Calculated properties

As measured, CH4N2O (P-421m) has a volume of 9.11 Å³/atom (293 K, diffraction). We ran HSE06+D3 on tetragonal urea (CH4N2O) and found that its volume is 8.9 Å³ per atom.
When Sc3Ni2Cu in P-3m1 is calculated with HISS, the calculated band gap is 0.00 eV.
When Hf4AlC2As in P-6m2, #187 is calculated with DFT (PBEsol), the density of states within about 0.2 eV of the Fermi level is 0.436 states/eV per atom.
We ran SevenNet-l3i5 (machine-learned potential) on B2 CoSi (uniaxially strained by +0.8% along [001]) and found that its energy relative to the unstrained cell is -0.150 meV/atom and its uniaxial stress, positive in tension is -0.584 GPa.
We ran rVV10 on Al3PAs2 in P-3m1 and found that its formation energy is -0.20 eV per atom.
When La3Mg4Y in P4/mmm is calculated with DFT (PBEsol) (remark: doubtful), the density of states within about 0.2 eV of the Fermi level is 1.020 states/eV per atom.
We ran hybrid DFT (HSE06) on Mn2Ir3Ge in P-3m1 (at 6 GPa) and found that its bulk modulus is 253 GPa.
When FeBi2O6 in Pnnm is calculated with DFT (PBEsol), the volume is 14.2 Å³ per atom.
We ran DFT (PBEsol) on HfO2 in Pbcn, #60 (remark: doubtful) and found that its hole mass (harmonic mean over directions) is 2.910 m_e.
We ran vdW-DF-C09 on ordered MgPb2I5.5Br0.5 in Pm, #6 and found that its mean electron effective mass is 0.29 electron masses.
When SrCuO6I in P-31m, #162 is calculated with MACE-MPA-0 (machine-learned potential), the formation energy is -0.88 eV per atom.
We ran r2SCAN+rVV10 on La2NiZrO6 in R-3 (remark: not the ground state) and found that its largest spin moment on one atom is 1.682 μB.
We ran DFT (r2SCAN) on K2AgAuS2 in P-6m2 (P-6m2 order with 50% unlike pairs) and found that its volume is 24.8 Å³ per atom.
When Te (P3121) is measured, the bulk modulus is 23 GPa (298 K). When Te in Pm-3m, #221 is calculated with hybrid DFT (HSE06), the bulk modulus is 59 GPa.
We ran r2SCAN+D3(BJ) on Al2GeSe in I-42d (-0.8% biaxial strain in the (001) plane) and found that its volume is 23.3 Å³ per atom.
We ran hybrid DFT (HSE06) on Pt3CoCu6Al2 in Cm, #8 and found that its formation energy is -0.44 eV per atom.
We ran DFT (PBEsol) on AgCuHgGeTe4 in C2, #5 (I-4 ordering) and found that its calculated band gap is 0.00 eV.
We ran DFT (r2SCAN) on Ti3Fe4Sn in P4/mmm, #123 (at the lattice parameters of Ti3Fe4Ga) and found that its density of states within about 0.2 eV of the Fermi level is 0.222 states/eV per atom.
We ran MACE-MPA-0 (machine-learned potential) on ordered Cd2Ge0.5Si0.5O4 in P2/m, #10 and found that its lowest optical phonon at the zone centre (negative if imaginary) is 79.03 cm⁻¹.
When Ag2BiGaSe4 in P-1 (P-1 order) is calculated with DFT (r2SCAN), the formation energy is -0.39 eV per atom.
We ran HSE06+D3(BJ) on C6H14O5 in C2 and found that its calculated band gap is 7.33 eV.
We ran DFT (PBEsol) on Ir5Ni2 in I4/mmm, #139 (pressurized to 2 GPa) and found that its lattice constant a is 2.693 Å, its lattice constant c is 25.06 Å, its density is 19.70 g/cm³, its mean distance to the nearest neighbour is 2.574 Å and its mean distance from the Ir site to its 12 nearest neighbours is 2.676 Å.
When YCr4Cu3O12 in Im-3, #204 is calculated with DFT (PBEsol), the density of states within about 0.4 eV of the Fermi level is 0.445 states/eV per atom, the spin polarisation near the Fermi level is 65.22 %, the shear modulus (Hill average) is 114.0 GPa, the Young's modulus (Hill average) is 295.4 GPa, the elastic constant C11 is 403.1 GPa and the elastic constant C12 is 159.7 GPa.
We ran hybrid DFT (HSE06) on MoGa6 in Fm-3m and found that its volume is 16.9 Å³ per atom.
Measurements on unstrained ZrS2 (P-3m1) find a band gap of 1.82 eV. We ran DSH on ZrS2 in P63mc, #186 ((0001) in-plane biaxial strain of +1%, no out-of-plane cell relaxation) and found that its calculated band gap is 2.17 eV.
When TiFe4Ir in F-43m, #216 is calculated with DFT (r2SCAN) (remark: doubtful), the bulk modulus is 189 GPa.
We ran AM05 on Ca4Sn3O10 in I4/mmm (remark: doubtful: it includes the strain energy of another functional's geometry) and found that its formation energy is -2.18 eV per atom.
We ran DFT (PBEsol) on GeC in P3m1, #156 (pressurized to 20 GPa) and found that its lowest optical phonon at the zone centre (negative if imaginary) is 101.1 cm⁻¹.
We ran DFT (r2SCAN) on ordered Mg0.5Zn0.5Na2SiSe4 in Amm2, #38 (pressurized to 3 GPa) (remark: doubtful) and found that its hole mass (harmonic mean over directions) is 0.979 m_e.
Experimentally, MnRhCoGe (LiMgPdSn-type (Y-type) cubic Heusler, F-43m) has a saturation moment per atom of 1.225 μB (5 K, vibrating sample magnetometry up to 50 kOe). We ran hybrid DFT (HSE06) on MnRhCoGe in F-43m, #216 (uniaxially strained by -1% along [111]) and found that its net magnetic moment is 1.29 μB per atom.
When ordered PbMgS1.5Se0.5 in R3m, #160 is calculated with DFT (r2SCAN) (remark: doubtful: it includes the strain energy of another functional's geometry), the formation energy is -1.08 eV per atom.
We ran PBEsol+DMFT on A15 Nb3Al in Pm-3n, #223 and found that its largest lasting moment of a d shell in the paramagnet is 0.199 μB, its largest instantaneous moment of a d shell is 1.744 μB and its mass enhancement of the quasiparticles is 1.137.